DFT results

compound	space group	system	theory	result	expt.
Cl6CuHoSn	R3	-	PBEsol, for one domain at 0 K	magnitude of the longitudinal piezoelectric coefficient d_33 along c 31.2 pC/N	-
Ag2Cl6Zr	P-31m	-	r2SCAN+rVV10	magnetization M 0.00 μB per atom	-
KNaO5Ti2	Cm	-	hybrid DFT (HSE06)	calculated lowest direct bandgap 5.11 eV	-
beryllium	R-3m	-	r2SCAN+rVV10	signed distance to the hull of all other phases (positive above) 42 meV atom⁻¹; cohesive energy 3.85 eV atom⁻¹; electronic density of states at the Fermi level N(E_F) 0.05 per eV per atom	Be (P63/mmc): cohesive energy = 76.6 kcal/mol (298 K)
PS6SbSn2	Cmc21	-	r2SCAN+rVV10	magnetization M 0.00 μB per atom	-
epsilon-iron(III) oxide-hydroxide	-	-	a switching path (energies and Berry phases in r2SCAN+rVV10)	intrinsic coercive electric field E_c 25.0 MV/cm	-
BiGaS2	Fd-3m	-	r2SCAN+D4	V/N 23.4 A^3/atom	-
Hf2SbTi	Cmcm	-	DFT (r2SCAN)	ρ_calc 10.78 g/cm3; signed distance to the hull of all other phases (positive above) 151 meV atom⁻¹; cohesive energy 5.29 eV atom⁻¹; electronic density of states at the Fermi level N(E_F) 0.62 per eV per atom	-
BaNbO6Ta	P63	-	PBEsol, Reuss's bound at 300 K	Reuss-averaged bulk modulus at 300 K (PBEsol) 79.7 GPa	-
tripotassium vanadate	I-42m	-	DFT (r2SCAN)	hydrostatic piezoelectric coefficient d_h 0.0 pC/N; largest shear component of the piezoelectric tensor d_ij 60.5 pC/N; largest squared coupling factor of the thickness-shear mode 27.9 %	-
NaLiCu2Te2	R3m	-	hybrid DFT (HSE06)	calculated electronic band gap 1.65 eV	-
Sm3Er3Tl2	Im-3m	-	a learned potential, Reuss's bound at 300 K, on a structure that the potential relaxed and DFT didn't	K_R (300 K, MLIP) 49.1 GPa	-
CaNaS4Ta	Pnma	-	r2SCAN+rVV10 with independent particles and HSE06's gap	high-frequency dielectric constant ε_∞ in the independent-particle approximation 4.70; constringence 13.3; polarization anisotropy of the absorption onset 0.05 eV; α at λ = 589 nm 0.00 per μm	-
ClHN2Sr4	R-3m	-	r2SCAN+rVV10	ρ_calc 4.09 g/cm3; signed distance to the hull of all other phases (positive above) 2 meV atom⁻¹; cohesive energy 3.91 eV atom⁻¹	-
CdCs2K2P2	R-3m	-	r2SCAN+rVV10	formation energy from the elements -0.44 eV atom⁻¹	-
Nd3AgSiSe7	P63	-	r2SCAN+rVV10, for one domain at 0 K	magnitude of the longitudinal piezoelectric coefficient d_33 along c 10.4 pC/N	-
AlClCuSb	Pmm2	-	hybrid DFT (HSE06)	formation energy from the elements -0.26 eV atom⁻¹	-
In4NaPb3	P-6m2	-	isotropic Eliashberg theory in PBEsol	superconducting transition temperature from isotropic Eliashberg theory 5.0 K	-
O6P4S4	I-4c2	gap: G0W0	the Bethe-Salpeter equation (on r2SCAN's bands)	E_b^BSE (lowest singlet exciton) 1.335 eV; splitting between the lowest singlet and the first non-dark singlet 111 meV; singlet–triplet exchange splitting of the lowest exciton 542.2 meV	-
CsAlO2	Fd-3m	-	DFT (r2SCAN)	electronic part of the relative permittivity (ε_el) 3.07; minimum optical phonon frequency at q = 0 74 cm^-1; maximum phonon frequency ω_max at Γ (with NAC) 920 cm^-1	-
Ir2MgO6Pt	Cmmm	-	DFT (r2SCAN)	V/N 11.2 A^3/atom	-
Ta2O5	I-4	-	DFT (r2SCAN)	electronic part of the relative permittivity (ε_el) 4.62; min. optical phonon freq. 36 cm^-1; maximum phonon frequency ω_max at Γ (with NAC) 1021 cm^-1; highest principal index of refraction 2.17; max. principal BEC of Ta 9.89 e	Ta2O5 (phase not stated): electronic permittivity = 4.84 (from refractive index squared)
Ba2FN	R-3m	gap: own, wavelength: 589, thickness: 500	r2SCAN+rVV10 with independent particles and r2SCAN+rVV10's gap, at long wavelengths	static refractive index in the independent-particle approximation 2.32; Δn(ω→0) in the IPA 0.003	-
NPtSiSr	P4/nmm	-	DFT (r2SCAN)	calculated electronic band gap 0.00 eV	-
MgO6Zn5	P31m	carriers: electrons	PBEsol, with the gap widened to HSE06's	electronic dielectric constant with a scissor shift to the HSE06 band gap 3.7; static permittivity ε_s (HSE06-corrected band gap) 8.4	-
SnICl	Pnma	temperature: 300, bands: hse06, carriers: holes, doping: 19	AMSET (r2SCAN's bands fitted to HSE06's, with spin-orbit coupling)	fraction of hole scattering due to polar phonons in the pure crystal at 300 K 95 %; hole POP scattering rate at 300 K (undoped crystal) 440.8 per ps; AMSET-predicted Seebeck coefficient α at n_h = 10¹⁹ cm⁻³ and T = 300 K 471 μV/K	-
BaP8	P-1	-	DFT (r2SCAN)	formation energy from the elements -0.41 eV atom⁻¹	-
BeGeK2S4	I-42m	-	r2SCAN+rVV10	V/N 21.4 A^3/atom	-
Al2KNaS4	I-4	-	r2SCAN, of the electrons alone, at long wavelengths	birefringence Δn 0.041; refractive index 1.953	-
CaLiP	P4/nmm	-	r2SCAN+rVV10 with independent particles and HSE06's gap	high-frequency dielectric constant ε_∞ in the independent-particle approximation 7.18; polarization anisotropy of the absorption onset 0.53 eV; α at λ = 589 nm 5.57 per μm	-
PtSbSi	P21/c	-	DFT (r2SCAN)	V/N 19.7 A^3/atom	PtSbSi (Pbca): volume = 18.99 Å³/atom (diffraction)
K4Zn4BiP3	Pmm2	-	DFT (r2SCAN)	ρ_calc 3.75 g/cm3; signed distance to the hull of all other phases (positive above) 37 meV atom⁻¹; cohesive energy 2.31 eV atom⁻¹	-